{"formula": "IrPdNi2Si2Ge2", "sg": "Pm", "xc": "DFT (LDA)", "remark": "doubtful: it includes the strain energy of another functional's geometry", "energy of formation [eV/atom]": -0.52}
{"formula": "Cd3SnSe2Te2", "sg": "P4mm", "xc": "rev-vdW-DF2", "lattice constant a [Å]": 4.227, "lattice constant c [Å]": 11.92, "density [g/cm³]": 6.774, "mean distance to the nearest neighbour [Å]": 2.884, "shortest distance from Se to its first shell of neighbours [Å]": 2.829, "longest distance from Se to its first shell of neighbours [Å]": 2.989}
{"formula": "Li6CS", "sg": "P-6m2", "case": "ε_biax = +3% in the (0001) plane", "xc": "MACE-MPA-0 (machine-learned potential)", "energy relative to the unstrained cell [meV/atom]": 7.424, "mean in-plane stress, positive in tension [GPa]": 3.048}
{"formula": "barium titanium tin oxide Ba2TiSnO6", "sg": "P4/mmm", "case": "ε_biax = -2.4% in the (100) plane", "xc": "DFT-PBEsol", "theoretical smallest direct gap [eV]": 2.041}
{"formula": "t-hafnium oxide", "case": "ε_biax = -3.6% in the (001) plane, all other strains zero", "xc": "DFT-PBEsol", "remark": "without LO-TO splitting", "top optical phonon [cm-1]": 750, "lab value": "unstrained HfO2 (P21/c): highest zone-centre phonon 773 cm⁻¹ (Raman scattering)"}
{"formula": "gallium aluminum arsenide Ga2AlAs3", "sg": "P3m1", "xc": "GFN1-xTB (tight binding)", "shear modulus (Hill average) [GPa]": 28.22, "Young's modulus (Hill average) [GPa]": 72.74, "Poisson's ratio (Hill average)": 0.289, "Vickers hardness (empirical estimate) [GPa]": 4.261, "longitudinal speed of sound in a polycrystal [km/s]": 4.514, "transverse speed of sound in a polycrystal [km/s]": 2.460}
{"formula": "BiAsS4", "sg": "I41/a", "xc": "SevenNet-l3i5 (machine-learned potential)", "elastic constant C44 [GPa]": 5.92}
{"formula": "CsGaS2-mC16", "sg": "C2/c", "xc": "DFT (LDA)", "theoretical smallest direct gap [eV]": 2.700}
{"formula": "KCu2NbSe4", "sg": "Ama2", "case": "at 1 GPa", "xc": "DFT-PBE", "remark": "doubtful", "hole mass (harmonic mean over directions) [m_e]": 1.027}
{"formula": "Sn3Si4Ge7", "sg": "R3m", "xc": "GFN1-xTB (tight binding)", "volume [Å³/atom]": 25.2}
{"formula": "titanium tantalum molybdenum silicide Ti2TaMoSi4", "sg": "Pmm2", "xc": "vdW-DF-cx", "energy of formation [eV/atom]": -0.42}
{"formula": "In2Na2GeS6", "sg": "Cc", "case": "-1.6% strain applied along the [001] axis", "xc": "DFT-PBEsol", "theoretical smallest direct gap [eV]": 2.187, "lab value": "unstrained In2Na2GeS6 (Cc): band gap 3.17 eV (powder, 298 K, UV-vis diffuse reflectance)"}
{"formula": "Ta3Ge5", "sg": "P4/mmm", "xc": "DFT-PBEsol", "density of states within about 0.2 eV of the Fermi level [states/eV per atom]": 0.790}
{"formula": "magnesium", "sg": "C2/m", "xc": "PET-OMat-S (machine-learned potential)", "elastic Debye temperature [K]": 368.0, "lab value": "Mg (P63/mmc): Debye temperature 400 K (low-temperature value)"}
{"formula": "TiZrLaKO6", "sg": "I-4", "case": "ε_biax = +1.5% in the (001) plane", "xc": "PET-MAD-S 1.6 (machine-learned potential)", "energy relative to the unstrained cell [meV/atom]": 5.206, "mean in-plane stress, positive in tension [GPa]": 4.259}
{"formula": "magnesium mercury sulfide Mg3HgS4", "sg": "P3m1", "xc": "DFT-PBEsol", "hole mass (harmonic mean over directions) [m_e]": 0.435}
{"formula": "lead hafnium titanium oxide Pb2HfTiO6", "sg": "Amm2", "xc": "PBE+U", "volume [Å³/atom]": 13.8}
{"formula": "bismuth selenide", "case": "ultrathin sheet", "xc": "DFT-PBEsol", "energy of formation [eV/atom]": -0.35}
{"formula": "molybdenum platinum telluride MoPtTe4", "sg": "P2/m", "xc": "rev-vdW-DF2", "volume [Å³/atom]": 25.8}
{"formula": "sodium chloride", "xc": "DFT (r2SCAN)", "theoretical smallest direct gap [eV]": 5.995, "lab value": "band gap 9.0 eV (approximate, optical absorption)"}
{"formula": "gold selenide Au3Se2", "sg": "P-421m", "xc": "PET-MAD-S 1.6 (machine-learned potential)", "lowest optical phonon at the zone centre (negative if imaginary) [cm⁻¹]": -27.76}
{"formula": "Li2TaNbO6", "sg": "R3", "case": "+2.4% uniaxial strain along [11-20]", "xc": "RPBE", "mean electron mass [m_e]": 0.98}
{"formula": "hafnium zirconium niobium oxide HfZr2NbO8", "sg": "Pmm2", "case": "ε_biax = +3.6% in the (001) plane, all other strains zero", "xc": "WC", "remark": "doubtful: the average over energy may be far from the value at the Fermi level itself, and can even change the other way", "density of states within about 0.4 eV of the Fermi level [states/eV per atom]": 0.251}
{"formula": "MnBi", "sg": "P63/mmc", "case": "-0.75% biaxial strain in the (11-20) plane", "xc": "DFT (LDA)", "lattice constant a [Å]": 4.117, "lattice constant c [Å]": 5.461, "density [g/cm³]": 10.86, "mean distance to the nearest neighbour [Å]": 2.737, "shortest distance from Mn to its first shell of neighbours [Å]": 2.731, "longest distance from Mn to its first shell of neighbours [Å]": 2.751, "lab value": "unstrained MnBi (NiAs type, P63/mmc): a = 4.26, c = 6.08 Å; unstrained MnBi (low-temperature phase (LTP), P63/mmc): density 9.013 g/cm³ (calculated from unit cell)"}